Relaxed structures from a DFT study of interstitial Si in Bi2Te3 (R-3m)

They can include metastable forms and reference structures, such as a clean host or a free molecule. Learned potentials proposed many of the starting structures, and made any amorphous part.

A periodic cell (Bi38SiTe57, charge -1, atomic moments summing to 0.7 μB), relaxed in r2SCAN+rVV10:
96
Lattice="-4.3949 10.1496 -10.4599 -15.3822 3.8061 0 -4.3949 12.687 10.4599" pbc="T T T"
Bi -17.558 12.686 -8.481
Bi -13.191 12.657 -8.477
Bi -8.823 12.711 -8.436
Te -17.588 15.189 -6.774
Te -13.183 15.164 -6.757
Te -4.328 7.644 -6.748
Te -15.371 11.427 -6.749
Te -10.999 11.43 -6.741
Te -6.615 11.402 -6.738
Te -8.795 15.226 -6.717
Te -10.959 6.423 -3.716
Te -6.585 6.406 -3.714
Te -17.552 10.195 -3.706
Te -13.173 10.212 -3.667
Te -8.789 10.185 -3.677
Te -4.373 10.164 -3.702
Te -6.626 13.95 -3.688
Te -15.373 13.987 -3.688
Te -10.993 13.958 -3.675
Te -8.841 17.723 -3.738
Te -17.572 17.777 -3.699
Te -13.166 17.776 -3.658
Te -19.847 21.401 -3.724
Bi -8.774 5.076 -2.103
Bi -8.743 20.284 -2.101
Bi -4.374 5.097 -2.041
Bi -15.356 8.931 -1.989
Bi -6.564 8.916 -1.989
Bi -17.554 12.719 -1.991
Bi -8.761 12.706 -1.985
Bi -19.731 16.483 -1.98
Bi -15.353 16.498 -1.977
Bi -10.979 16.472 -1.972
Bi -6.682 16.457 -1.961
Bi -17.603 20.267 -1.964
Bi -10.976 8.96 -1.94
Bi -13.173 12.728 -1.948
Bi -13.039 20.27 -1.891
Te -10.949 3.68 -0.144
Te -13.188 7.443 -0.103
Te -21.9 22.867 -0.066
Te -6.586 3.83 -0.018
Te -2.209 3.791 -0.023
Te -8.776 7.579 -0.025
Te -4.386 7.605 0.011
Te -17.617 15.26 0.006
Te -19.837 19.042 0.023
Te -17.564 22.834 -0.028
Te -13.169 22.881 0.004
Te -15.379 11.449 0.067
Te -6.582 11.422 0.057
Te -11.034 11.471 0.097
Te -8.787 15.232 0.071
Te -13.214 15.269 0.052
Te -15.364 19.029 0.054
Te -10.873 18.987 0.084
Bi -10.974 6.163 1.933
Bi -13.215 9.919 1.878
Bi -15.444 6.237 1.967
Bi -6.593 6.327 2.033
Bi -17.575 10.121 2.023
Bi -8.843 10.083 2.001
Bi -17.663 17.794 2.005
Bi -13.172 17.842 2.025
Bi -8.674 17.788 2.017
Bi -19.777 21.565 2.028
Bi -15.406 21.587 2.015
Bi -10.962 21.563 2.036
Bi -4.38 10.129 2.074
Bi -6.685 13.905 2.134
Bi -15.345 14.106 2.313
Bi -11.039 14.196 2.285
Te -10.979 8.618 3.586
Te -15.42 8.702 3.629
Te -6.604 8.858 3.725
Te -17.577 20.321 3.726
Te -13.18 20.353 3.73
Te -17.55 12.632 3.794
Te -8.879 12.642 3.798
Te -19.779 16.468 3.766
Te -6.519 16.488 3.775
Te -15.451 16.703 3.772
Te -10.85 16.734 3.798
Si -13.186 13.811 3.995
Te -12.901 11.398 4.408
Te -13.159 14.987 6.396
Te -17.56 15.141 6.627
Te -6.586 11.394 6.72
Te -8.755 15.236 6.725
Te -19.753 19.066 6.716
Te -10.813 11.35 6.958
Bi -15.38 13.833 8.302
Bi -17.524 17.715 8.335
Bi -10.905 13.951 8.445
Bi -6.523 13.959 8.388
Te -4.375 12.61 10.382

A periodic cell (Bi38SiTe57, charge +1, atomic moments summing to 0.6 μB), relaxed in r2SCAN+rVV10:
96
Lattice="-4.3949 10.1496 -10.4599 -15.3822 3.8061 0 -4.3949 12.687 10.4599" pbc="T T T"
Bi -13.215 12.687 -8.463
Bi -8.804 12.682 -8.45
Bi -17.628 12.687 -8.445
Te -13.192 15.232 -6.764
Te -17.669 15.25 -6.797
Te -8.743 15.262 -6.777
Te -4.406 7.604 -6.728
Te -15.392 11.424 -6.746
Te -11.006 11.426 -6.746
Te -6.608 11.425 -6.743
Te -13.22 9.66 -3.92
Bi -13.195 12.694 -3.916
Te -15.808 14.223 -3.898
Te -10.577 14.221 -3.909
Te -6.638 6.355 -3.754
Te -17.607 10.151 -3.769
Te -10.983 6.284 -3.734
Te -8.825 10.165 -3.745
Te -4.46 10.158 -3.732
Te -6.535 13.96 -3.713
Te -17.594 17.822 -3.693
Te -13.179 17.78 -3.726
Te -8.754 17.827 -3.715
Bi -4.416 5.092 -2.072
Bi -15.429 8.812 -2.075
Bi -10.994 8.812 -2.069
Bi -17.654 12.699 -2.066
Bi -13.198 5.067 -2.025
Bi -8.777 5.057 -2.028
Bi -6.639 8.885 -2.044
Bi -8.731 12.719 -2.044
Bi -19.755 16.491 -2.002
Bi -6.561 16.507 -2.008
Bi -15.401 16.553 -2.03
Bi -10.917 16.563 -2.036
Bi -17.567 20.339 -2.002
Bi -13.17 20.304 -2.023
Bi -8.77 20.333 -2.008
Si -13.18 12.688 -1.131
Te -15.269 11.466 -0.119
Te -11.094 11.463 -0.109
Te -13.163 15.096 -0.093
Te -0.027 0.012 0.002
Te -11.009 3.803 -0.005
Te -6.595 3.802 -0.009
Te -2.261 3.81 -0.041
Te -13.212 7.621 -0.017
Te -8.817 7.607 0.001
Te -4.426 7.614 -0.034
Te -6.61 11.411 0.005
Te -17.561 15.172 -0.013
Te -8.787 15.222 0.013
Te -19.785 19.023 0.012
Te -15.367 19.033 0.02
Te -10.99 19.04 0.02
Te -21.976 22.832 0.009
Te -13.207 22.835 0.014
Te -17.59 22.851 0.021
Bi -11.048 6.331 1.994
Bi -6.612 6.337 1.984
Bi -15.45 6.352 1.976
Bi -8.814 10.127 2.041
Bi -4.414 10.144 2.001
Bi -17.604 10.157 1.964
Bi -6.599 13.943 2.03
Bi -17.593 17.715 1.982
Bi -13.182 17.743 2.044
Bi -8.786 17.756 2.032
Bi -19.792 21.54 2.035
Bi -15.407 21.557 2.019
Bi -11.008 21.563 2.04
Bi -13.211 10.106 2.078
Bi -15.41 13.942 2.071
Bi -10.968 13.945 2.089
Te -11.004 8.85 3.731
Te -15.424 8.874 3.706
Te -6.615 8.872 3.689
Te -17.598 12.67 3.71
Te -13.181 12.662 3.741
Te -8.781 12.663 3.746
Te -19.77 16.465 3.711
Te -15.386 16.463 3.72
Te -10.971 16.47 3.746
Te -6.592 16.475 3.737
Te -17.579 20.204 3.675
Te -13.188 20.259 3.716
Te -15.374 11.427 6.743
Te -10.992 11.418 6.743
Te -6.597 11.41 6.734
Te -17.582 15.228 6.736
Te -13.196 15.219 6.732
Te -8.82 15.224 6.715
Te -19.824 18.981 6.717
Bi -6.629 13.942 8.422
Bi -15.373 13.961 8.435
Bi -10.985 13.959 8.431

A periodic cell (Bi38SiTe57, charge +3, atomic moments summing to 0.7 μB), relaxed in r2SCAN+rVV10:
96
Lattice="-4.3949 10.1496 -10.4599 -15.3822 3.8061 0 -4.3949 12.687 10.4599" pbc="T T T"
Bi -13.221 12.632 -8.43
Bi -8.756 12.633 -8.405
Bi -17.578 12.68 -8.437
Te -13.167 15.19 -6.773
Te -8.796 15.199 -6.757
Te -4.371 7.606 -6.742
Te -15.382 11.385 -6.732
Te -10.971 11.407 -6.731
Te -6.554 11.387 -6.727
Te -17.572 15.205 -6.738
Te -10.979 6.338 -3.756
Te -6.59 6.357 -3.769
Te -13.175 10.179 -3.759
Te -8.788 10.163 -3.764
Te -4.378 10.152 -3.754
Te -15.38 13.974 -3.767
Te -10.998 13.985 -3.75
Te -6.585 13.953 -3.762
Te -17.588 17.799 -3.786
Te -17.554 10.173 -3.748
Te -13.185 17.795 -3.746
Te -8.75 17.76 -3.734
Bi -15.426 16.536 -2.16
Bi -8.771 5.052 -2.102
Bi -4.371 5.099 -2.108
Bi -10.971 8.875 -2.078
Bi -6.581 8.9 -2.077
Bi -13.194 12.708 -2.087
Bi -8.79 12.697 -2.08
Bi -19.787 16.481 -2.064
Bi -10.968 16.535 -2.077
Bi -6.547 16.473 -2.064
Bi -17.58 20.34 -2.079
Bi -13.152 5.091 -2.016
Bi -15.328 8.926 -2.03
Bi -17.562 12.687 -2.039
Bi -13.305 20.196 -1.861
Bi -8.577 20.223 -1.933
Te -6.592 11.429 -0.057
Te -10.959 3.798 -0.016
Te -6.576 3.799 0.02
Te -2.191 3.847 -0.001
Te -13.173 7.621 -0.007
Te -8.789 7.601 -0.029
Te -4.382 7.612 -0.02
Te -15.377 11.438 -0.004
Te -11.002 11.42 -0.026
Te -17.553 15.24 -0.003
Te -13.2 15.242 0.021
Te -8.796 15.244 -0.033
Te -19.74 19.023 -0.011
Te -15.414 18.996 0.022
Te -10.979 19.027 -0.004
Te -21.925 22.812 -0.015
Te -17.546 22.832 -0.013
Te -13.163 22.843 -0.006
Bi -8.916 10.07 1.845
Bi -4.341 10.125 1.813
Bi -6.598 14.063 1.833
Bi -6.61 6.113 1.881
Bi -11.186 14.039 1.86
Bi -15.376 6.329 2.027
Bi -11.012 6.314 2.015
Bi -13.239 10.137 2.022
Bi -17.47 17.804 2.024
Bi -8.794 17.768 2.029
Bi -15.341 21.607 2.03
Bi -10.964 21.554 2.022
Bi -17.587 10.19 2.078
Bi -15.416 13.946 2.054
Bi -13.163 17.806 2.072
Bi -19.711 21.527 2.064
Te -15.386 8.866 3.734
Te -10.992 8.867 3.681
Te -6.598 8.987 3.704
Te -8.712 12.633 3.695
Te -17.622 12.705 3.719
Te -13.179 12.695 3.702
Te -19.858 16.455 3.685
Te -15.352 16.489 3.746
Te -10.983 16.474 3.699
Te -6.578 16.476 3.681
Te -17.528 20.306 3.74
Te -13.163 20.322 3.742
Si -6.609 11.416 4.485
Te -15.359 11.438 6.702
Te -10.954 11.405 6.718
Te -17.545 15.237 6.745
Te -13.135 15.215 6.7
Te -8.757 15.251 6.726
Te -19.751 19.071 6.745
Te -6.638 11.401 6.997
Bi -10.923 13.883 8.376
Bi -15.311 13.981 8.416
Bi -6.526 14.171 8.537
Te -19.763 16.49 10.454

A periodic cell (Bi38SiTe57, charge -2), relaxed in r2SCAN+rVV10:
96
Lattice="-4.3949 10.1496 -10.4599 -15.3822 3.8061 0 -4.3949 12.687 10.4599" pbc="T T T"
Te -19.715 13.984 -10.301
Bi -17.564 12.64 -8.366
Bi -13.18 12.625 -8.419
Bi -8.781 12.655 -8.373
Te -13.124 15.21 -6.788
Te -8.808 15.263 -6.756
Te -4.364 7.56 -6.672
Te -15.309 11.357 -6.684
Te -10.973 11.382 -6.691
Te -6.573 11.413 -6.678
Te -17.529 15.225 -6.693
Te -4.373 10.153 -3.756
Te -15.353 13.985 -3.78
Te -10.961 13.998 -3.751
Te -17.572 17.802 -3.79
Te -10.974 6.279 -3.716
Te -6.559 6.284 -3.723
Te -17.549 10.112 -3.739
Te -13.185 10.129 -3.726
Te -8.768 10.148 -3.733
Te -6.579 14.01 -3.737
Te -13.088 17.936 -3.724
Te -8.791 17.889 -3.685
Bi -10.963 8.861 -2.058
Bi -17.525 12.699 -2.065
Bi -13.16 12.714 -2.061
Bi -19.707 16.527 -2.069
Bi -15.29 16.546 -2.085
Bi -10.955 16.528 -2.054
Bi -8.745 4.997 -2.032
Bi -4.345 5.017 -2.047
Bi -13.158 5.055 -1.985
Bi -15.358 8.856 -2.007
Bi -6.541 8.866 -2.044
Bi -8.751 12.711 -2.045
Bi -6.576 16.54 -2.041
Bi -17.496 20.296 -2.05
Bi -13.17 20.274 -1.767
Bi -8.749 20.328 -1.842
Te -6.554 3.611 -0.113
Te -8.782 7.562 -0.072
Te -4.333 7.569 -0.084
Te -10.981 11.396 -0.07
Te -6.571 11.4 -0.069
Te -17.535 15.224 -0.074
Te -13.244 15.268 -0.108
Te -10.958 3.771 0.034
Te -13.17 7.605 0.018
Te -15.35 11.421 -0.031
Te -8.76 15.243 -0.044
Te -19.745 19.027 -0.034
Te -17.548 22.795 0.019
Te -2.165 3.914 0.141
Te -15.487 18.954 0.097
Te -10.921 18.962 0.143
Te -13.181 22.854 0.135
Te -21.84 22.764 0.164
Bi -6.576 6.162 1.811
Bi -8.781 10.092 1.909
Bi -4.338 10.123 1.943
Bi -11.029 13.983 1.905
Bi -10.981 6.311 2.023
Bi -17.567 10.136 2.034
Bi -13.169 10.145 2.01
Bi -15.388 13.94 2.032
Bi -6.569 13.934 1.996
Bi -17.62 17.726 2.047
Bi -15.375 6.363 2.092
Bi -13.224 17.724 2.059
Bi -8.761 17.71 2.09
Bi -19.75 21.507 2.06
Bi -15.421 21.497 2.085
Bi -10.988 21.534 2.077
Te -6.533 8.593 3.444
Te -8.904 12.722 3.562
Te -10.936 8.871 3.679
Te -13.139 12.684 3.686
Te -17.575 12.753 3.735
Te -19.842 16.391 3.739
Te -10.989 16.42 3.724
Te -15.34 8.944 3.763
Te -15.392 16.44 3.751
Te -6.528 16.389 3.768
Te -17.536 20.198 3.818
Te -13.182 20.241 3.767
Te -6.829 11.069 5.333
Te -10.82 11.304 6.739
Te -15.35 11.442 6.73
Te -13.173 15.143 6.726
Te -8.717 15.114 6.737
Te -17.621 15.222 6.798
Te -19.773 18.959 6.785
Si -6.585 11.426 7.693
Bi -10.943 13.87 8.396
Bi -15.375 13.932 8.462
Bi -6.562 13.987 8.563

A periodic cell (Bi38SiTe57, charge +2), relaxed in r2SCAN+rVV10:
96
Lattice="-4.3949 10.1496 -10.4599 -15.3822 3.8061 0 -4.3949 12.687 10.4599" pbc="T T T"
Te -4.403 10.146 -10.433
Bi -17.589 12.685 -8.404
Bi -13.195 12.666 -8.392
Bi -6.576 8.887 -8.344
Bi -8.789 12.718 -8.336
Te -4.375 7.602 -6.657
Te -15.392 11.421 -6.677
Te -6.573 11.444 -6.66
Te -17.57 15.239 -6.702
Te -13.196 15.221 -6.695
Te -8.812 15.277 -6.674
Te -10.995 11.44 -6.648
Te -11.008 6.32 -3.777
Te -6.586 6.326 -3.787
Te -4.381 10.15 -3.791
Te -17.572 10.151 -3.758
Te -13.205 10.162 -3.779
Te -8.789 10.151 -3.79
Te -15.415 14 -3.769
Te -10.992 13.996 -3.767
Te -6.585 13.978 -3.79
Te -17.556 17.789 -3.781
Te -8.773 17.764 -3.737
Te -13.169 17.852 -3.638
Bi -8.793 5.045 -2.102
Bi -11.005 8.877 -2.093
Bi -6.591 8.872 -2.089
Bi -17.606 12.689 -2.052
Bi -13.218 12.724 -2.095
Bi -8.789 12.696 -2.085
Bi -19.765 16.512 -2.106
Bi -13.193 5.068 -2.021
Bi -4.387 5.096 -2.044
Bi -15.374 8.884 -2.034
Bi -15.44 16.509 -2.015
Bi -10.906 16.481 -1.979
Bi -6.58 16.488 -2.033
Bi -17.597 20.28 -1.993
Bi -8.732 20.267 -1.977
Bi -13.162 20.302 -1.685
Te -8.789 7.564 -0.071
Te -11.028 11.446 -0.069
Te -6.556 11.444 -0.066
Te -10.979 3.804 0.014
Te -6.595 3.808 0.012
Te -2.206 3.81 0.007
Te -13.179 7.616 -0.005
Te -4.399 7.624 -0.001
Te -15.381 11.426 0.006
Te -17.591 15.24 0.01
Te -13.197 15.232 0.019
Te -8.778 15.219 0.005
Te -19.766 19.017 0.018
Te -21.971 22.831 0.014
Te -17.572 22.825 0.026
Te -15.417 19.007 0.091
Te -10.947 19.006 0.093
Te -13.186 22.887 0.095
Bi -8.814 10.151 1.702
Bi -10.983 6.283 2.002
Bi -6.63 6.293 2.014
Bi -15.377 6.35 2.043
Bi -13.242 10.18 1.999
Bi -4.374 10.173 2.017
Bi -6.535 13.944 2.042
Bi -11.065 13.97 2.005
Bi -17.599 10.175 2.054
Bi -15.392 13.962 2.058
Bi -17.59 17.746 2.13
Bi -8.756 17.73 2.117
Bi -13.184 17.757 2.109
Bi -19.751 21.568 2.078
Bi -15.383 21.578 2.114
Te -10.91 8.93 3.659
Te -6.679 8.916 3.667
Te -8.804 12.597 3.664
Te -15.38 8.9 3.756
Te -17.605 12.698 3.77
Te -13.199 12.683 3.759
Te -19.799 16.469 3.806
Te -15.389 16.473 3.813
Te -10.979 16.457 3.79
Te -6.561 16.455 3.795
Te -17.592 20.301 3.816
Te -13.185 20.3 3.816
Si -8.78 10.142 5.235
Te -15.355 11.407 6.715
Te -17.582 15.204 6.726
Te -13.162 15.175 6.694
Te -8.78 15.228 6.718
Te -19.789 19.017 6.723
Te -10.901 11.385 6.815
Te -6.667 11.37 6.825
Bi -15.361 13.932 8.428
Bi -10.952 14.003 8.465
Bi -6.597 14.02 8.48

A periodic cell (Bi38SiTe57, charge +4), relaxed in r2SCAN+rVV10:
96
Lattice="-4.3949 10.1496 -10.4599 -15.3822 3.8061 0 -4.3949 12.687 10.4599" pbc="T T T"
Bi -13.222 12.633 -8.41
Bi -8.746 12.641 -8.386
Bi -17.576 12.682 -8.417
Te -4.385 7.609 -6.7
Te -15.391 11.402 -6.679
Te -10.974 11.43 -6.683
Te -6.564 11.396 -6.69
Te -17.586 15.209 -6.703
Te -13.184 15.196 -6.744
Te -8.816 15.203 -6.726
Te -10.989 6.326 -3.791
Te -6.605 6.338 -3.81
Te -17.572 10.15 -3.792
Te -8.802 10.139 -3.804
Te -4.4 10.135 -3.792
Te -13.183 10.158 -3.802
Te -15.406 13.946 -3.82
Te -6.605 13.927 -3.814
Te -11.008 13.955 -3.796
Te -13.212 17.747 -3.794
Te -8.766 17.743 -3.764
Te -17.626 17.77 -3.821
Bi -15.471 16.503 -2.192
Bi -8.8 5.037 -2.119
Bi -4.404 5.089 -2.133
Bi -10.999 8.862 -2.097
Bi -6.612 8.882 -2.096
Bi -17.594 12.662 -2.074
Bi -13.226 12.691 -2.111
Bi -8.818 12.674 -2.104
Bi -6.572 16.45 -2.093
Bi -19.837 16.459 -2.082
Bi -10.988 16.505 -2.098
Bi -17.621 20.325 -2.096
Bi -13.169 5.075 -2.033
Bi -15.347 8.925 -2.045
Bi -13.237 20.23 -2.003
Bi -8.544 20.18 -1.905
Te -10.973 3.787 -0.017
Te -6.587 3.772 0.004
Te -2.199 3.871 0.007
Te -13.188 7.612 -0.016
Te -8.804 7.596 -0.022
Te -4.396 7.607 -0.015
Te -15.397 11.44 -0.007
Te -11.019 11.413 -0.027
Te -6.611 11.415 -0.048
Te -17.582 15.225 -0.001
Te -13.226 15.244 0.011
Te -8.803 15.228 -0.031
Te -19.77 19.018 0.007
Te -15.392 19.009 0.021
Te -11.005 19.02 -0.02
Te -21.905 22.788 -0.003
Te -17.554 22.812 -0.008
Te -13.183 22.82 -0.018
Bi -8.943 10.067 1.84
Bi -4.348 10.103 1.821
Bi -11.214 14.048 1.83
Bi -6.613 14.069 1.845
Bi -6.612 6.089 1.852
Bi -17.391 17.844 1.919
Bi -15.371 6.33 2.038
Bi -11.017 6.305 2.02
Bi -13.249 10.137 2.027
Bi -8.787 17.771 2.048
Bi -10.955 21.561 2.042
Bi -17.584 10.196 2.107
Bi -15.425 13.948 2.065
Bi -13.127 17.812 2.098
Bi -19.699 21.536 2.106
Bi -15.319 21.629 2.061
Te -11.018 8.864 3.706
Te -6.625 8.986 3.748
Te -13.195 12.701 3.729
Te -10.975 16.467 3.74
Te -6.593 16.487 3.725
Te -15.399 8.869 3.771
Te -8.721 12.626 3.755
Te -17.631 12.713 3.761
Te -19.922 16.427 3.772
Te -15.38 16.515 3.754
Te -17.523 20.275 3.767
Te -13.157 20.33 3.788
Si -6.643 11.399 4.48
Te -15.378 11.421 6.658
Te -10.996 11.368 6.662
Te -17.543 15.203 6.713
Te -13.155 15.204 6.66
Te -8.773 15.226 6.695
Te -19.764 19.064 6.711
Te -6.54 11.445 6.985
Bi -10.961 13.863 8.354
Bi -15.322 13.961 8.413
Bi -6.545 14.214 8.556
Te -19.77 16.482 10.45

A periodic cell (Bi38SiTe57), relaxed in r2SCAN+rVV10:
96
Lattice="-4.3949 10.1496 -10.4599 -15.3822 3.8061 0 -4.3949 12.687 10.4599" pbc="T T T"
Bi -13.212 12.668 -8.452
Bi -17.597 12.683 -8.45
Bi -8.805 12.654 -8.448
Te -4.421 7.639 -6.722
Te -15.398 11.422 -6.718
Te -10.992 11.437 -6.712
Te -6.608 11.399 -6.722
Te -17.589 15.194 -6.706
Te -13.195 15.169 -6.72
Te -8.802 15.17 -6.732
Te -11.003 6.358 -3.765
Te -6.601 6.367 -3.752
Te -8.818 17.74 -3.75
Te -4.399 10.137 -3.722
Te -17.572 10.179 -3.718
Te -13.197 10.171 -3.732
Te -8.776 10.153 -3.731
Te -15.394 13.938 -3.72
Te -10.978 13.922 -3.729
Te -6.597 13.919 -3.731
Te -17.593 17.711 -3.735
Te -13.272 17.701 -3.75
Bi -8.801 5.073 -2.063
Bi -11.049 16.487 -2.083
Bi -6.596 16.479 -2.057
Bi -17.577 20.28 -2.067
Bi -13.245 20.29 -2.125
Bi -13.194 5.136 -2.004
Bi -4.409 5.142 -2.008
Bi -10.986 8.892 -2.048
Bi -6.59 8.88 -2.001
Bi -17.587 12.69 -1.998
Bi -13.175 12.693 -2.022
Bi -8.753 12.654 -1.961
Bi -15.447 16.445 -1.962
Bi -19.786 16.478 -2.001
Bi -15.383 8.958 -1.942
Bi -8.814 20.24 -1.947
Te -6.61 3.736 -0.062
Te -13.17 22.829 -0.08
Te -2.205 3.741 -0.042
Te -10.991 3.784 -0.021
Te -13.181 7.595 0.002
Te -8.809 7.583 -0.005
Te -4.402 7.567 0.012
Te -10.992 11.401 0.036
Te -8.853 15.256 -0.021
Te -19.78 19.045 -0.028
Te -11.063 19.028 -0.024
Te -15.315 19.07 -0.043
Te -21.969 22.826 -0.018
Te -17.568 22.822 -0.049
Te -6.567 11.395 0.065
Te -15.381 11.469 0.069
Te -17.638 15.208 0.091
Te -13.201 15.219 0.053
Bi -6.708 14.038 1.913
Bi -17.447 17.854 1.889
Bi -6.612 6.245 1.968
Bi -15.383 6.306 2.04
Bi -10.985 6.314 2.046
Bi -17.574 10.068 2.006
Bi -8.791 10.125 2.022
Bi -15.393 13.967 2.039
Bi -8.839 17.824 2.004
Bi -19.764 21.59 2.022
Bi -15.357 21.63 2.015
Bi -11.015 21.564 2.003
Bi -13.187 10.147 2.083
Bi -10.997 13.951 2.063
Bi -13.197 17.758 2.085
Bi -4.402 10.014 2.478
Te -8.764 12.672 3.737
Te -6.663 16.573 3.68
Te -17.505 20.376 3.697
Te -6.724 8.668 3.795
Te -15.39 8.828 3.757
Te -10.994 8.844 3.762
Te -17.473 12.483 3.815
Te -13.19 12.683 3.778
Te -15.435 16.508 3.773
Te -10.983 16.505 3.769
Te -13.191 20.324 3.759
Te -19.756 17.416 3.86
Si -4.372 11.328 4.922
Te -11.013 11.385 6.633
Te -6.503 11.372 6.607
Te -15.376 11.389 6.7
Te -17.664 15.192 6.664
Te -13.189 15.224 6.663
Te -8.774 15.239 6.66
Te -19.763 19.179 6.814
Bi -10.948 13.949 8.34
Bi -15.307 13.939 8.402
Bi -6.619 14.005 8.397
Te -4.404 12.67 10.435

A periodic cell (Bi38SiTe57, charge -1, atomic moments summing to 0.7 μB), relaxed in r2SCAN+rVV10:
96
Lattice="-4.3949 10.1496 -10.4599 -15.3822 3.8061 0 -4.3949 12.687 10.4599" pbc="T T T"
Bi -17.549 12.684 -8.473
Bi -13.175 12.669 -8.458
Bi -8.807 12.714 -8.418
Te -4.335 7.659 -6.709
Te -15.37 11.436 -6.721
Te -10.996 11.443 -6.702
Te -6.611 11.407 -6.701
Te -17.576 15.196 -6.743
Te -13.179 15.183 -6.715
Te -8.798 15.228 -6.681
Te -10.95 6.403 -3.755
Te -6.577 6.392 -3.752
Te -8.824 17.704 -3.77
Te -17.557 10.18 -3.743
Te -13.175 10.198 -3.708
Te -8.788 10.175 -3.708
Te -4.374 10.157 -3.739
Te -10.992 13.949 -3.709
Te -6.628 13.925 -3.729
Te -15.368 13.971 -3.723
Te -17.567 17.752 -3.733
Te -13.172 17.767 -3.697
Te -19.864 21.412 -3.707
Bi -8.78 5.079 -2.104
Bi -4.386 5.087 -2.05
Bi -8.748 20.262 -2.105
Bi -15.367 8.926 -2.003
Bi -10.986 8.949 -1.965
Bi -6.573 8.91 -2.008
Bi -17.566 12.711 -2.009
Bi -13.178 12.72 -1.964
Bi -8.773 12.704 -1.992
Bi -6.691 16.432 -1.979
Bi -19.739 16.476 -1.991
Bi -15.362 16.488 -1.986
Bi -10.992 16.467 -1.982
Bi -17.609 20.255 -1.98
Bi -13.063 20.265 -1.904
Te -10.95 3.694 -0.13
Te -13.188 7.441 -0.1
Te -21.896 22.85 -0.071
Te -6.581 3.823 -0.011
Te -2.205 3.799 -0.014
Te -8.774 7.587 -0.023
Te -4.389 7.609 0.011
Te -17.619 15.26 0.002
Te -19.83 19.037 0.017
Te -17.564 22.834 -0.028
Te -13.168 22.875 0.002
Te -15.38 11.448 0.059
Te -6.587 11.427 0.051
Te -11.025 11.455 0.086
Te -8.802 15.227 0.065
Te -13.199 15.258 0.06
Te -15.365 19.028 0.058
Te -10.882 18.989 0.078
Bi -13.208 9.927 1.872
Bi -15.429 6.24 1.986
Bi -10.957 6.185 1.953
Bi -17.567 10.136 2.042
Bi -8.82 10.092 2.015
Bi -17.65 17.803 2.026
Bi -13.162 17.843 2.046
Bi -8.681 17.798 2.029
Bi -19.768 21.567 2.037
Bi -15.39 21.599 2.03
Bi -10.948 21.571 2.043
Bi -6.58 6.334 2.051
Bi -4.377 10.136 2.081
Bi -6.676 13.922 2.121
Bi -15.354 14.117 2.305
Bi -11.045 14.141 2.313
Te -10.977 8.655 3.622
Te -15.421 8.717 3.662
Te -6.602 8.871 3.768
Te -17.565 12.647 3.823
Te -8.841 12.66 3.839
Te -19.792 16.486 3.787
Te -6.54 16.505 3.801
Te -15.45 16.697 3.81
Te -10.859 16.712 3.814
Te -17.576 20.336 3.763
Te -13.168 20.367 3.762
Si -13.202 13.82 3.992
Te -12.936 11.403 4.397
Te -13.137 15.024 6.393
Te -17.571 15.147 6.598
Te -6.582 11.387 6.707
Te -8.751 15.225 6.692
Te -19.749 19.057 6.684
Te -10.816 11.331 6.901
Bi -15.389 13.86 8.294
Bi -17.535 17.716 8.326
Bi -10.914 13.933 8.429
Bi -6.533 13.962 8.386
Te -4.372 12.613 10.38

A periodic cell (Bi38SiTe57, charge +3, atomic moments summing to 0.6 μB), relaxed in r2SCAN+rVV10:
96
Lattice="-4.3949 10.1496 -10.4599 -15.3822 3.8061 0 -4.3949 12.687 10.4599" pbc="T T T"
Bi -13.205 12.647 -8.417
Bi -17.564 12.688 -8.42
Bi -8.751 12.652 -8.386
Te -4.373 7.615 -6.7
Te -15.378 11.406 -6.691
Te -10.974 11.424 -6.69
Te -6.559 11.409 -6.69
Te -17.571 15.219 -6.704
Te -13.174 15.207 -6.734
Te -8.801 15.219 -6.721
Te -10.975 6.337 -3.785
Te -6.586 6.342 -3.808
Te -8.786 10.15 -3.797
Te -4.379 10.143 -3.79
Te -17.556 10.155 -3.784
Te -13.171 10.167 -3.792
Te -6.584 13.944 -3.806
Te -15.389 13.954 -3.813
Te -10.989 13.968 -3.792
Te -17.592 17.781 -3.83
Te -13.188 17.776 -3.785
Te -8.754 17.754 -3.764
Bi -15.436 16.514 -2.177
Bi -8.781 5.049 -2.111
Bi -4.385 5.093 -2.12
Bi -10.983 8.875 -2.086
Bi -6.59 8.887 -2.095
Bi -17.576 12.677 -2.061
Bi -13.204 12.703 -2.101
Bi -8.797 12.69 -2.098
Bi -19.797 16.478 -2.083
Bi -10.977 16.517 -2.093
Bi -6.557 16.465 -2.08
Bi -17.599 20.329 -2.098
Bi -13.161 5.082 -2.034
Bi -15.34 8.925 -2.041
Bi -13.304 20.199 -1.9
Bi -8.572 20.202 -1.922
Te -6.585 11.425 -0.058
Te -15.364 3.805 -0.006
Te -10.962 3.798 -0.017
Te -6.577 3.793 0.009
Te -2.187 3.862 0.006
Te -13.173 7.618 -0.011
Te -8.787 7.602 -0.029
Te -4.383 7.609 -0.021
Te -15.379 11.442 -0.004
Te -11 11.425 -0.029
Te -17.556 15.241 -0.011
Te -13.203 15.246 0.008
Te -8.792 15.239 -0.034
Te -19.74 19.027 -0.011
Te -15.414 19 0.015
Te -10.985 19.027 -0.005
Te -21.907 22.806 -0.003
Te -17.547 22.829 -0.018
Te -13.174 22.838 -0.005
Bi -8.902 10.086 1.849
Bi -4.332 10.12 1.835
Bi -6.603 6.131 1.892
Bi -11.169 14.045 1.872
Bi -6.592 14.063 1.854
Bi -15.363 6.339 2.04
Bi -10.998 6.319 2.022
Bi -13.221 10.146 2.028
Bi -17.477 17.798 2.038
Bi -8.781 17.771 2.049
Bi -10.953 21.566 2.044
Bi -17.575 10.197 2.09
Bi -15.404 13.958 2.06
Bi -13.151 17.807 2.084
Bi -19.702 21.544 2.083
Bi -15.337 21.61 2.052
Te -10.988 8.878 3.71
Te -6.597 8.965 3.715
Te -13.18 12.705 3.734
Te -8.725 12.655 3.714
Te -19.865 16.453 3.737
Te -10.977 16.482 3.739
Te -6.575 16.49 3.723
Te -15.382 8.882 3.766
Te -17.613 12.716 3.753
Te -15.367 16.507 3.774
Te -17.534 20.296 3.778
Te -13.162 20.33 3.778
Si -6.631 11.403 4.505
Te -15.369 11.428 6.659
Te -10.964 11.388 6.676
Te -17.542 15.217 6.71
Te -13.145 15.211 6.663
Te -8.752 15.235 6.688
Te -19.752 19.066 6.712
Te -6.578 11.419 7.02
Bi -10.944 13.887 8.359
Bi -15.322 13.968 8.406
Bi -6.541 14.181 8.538
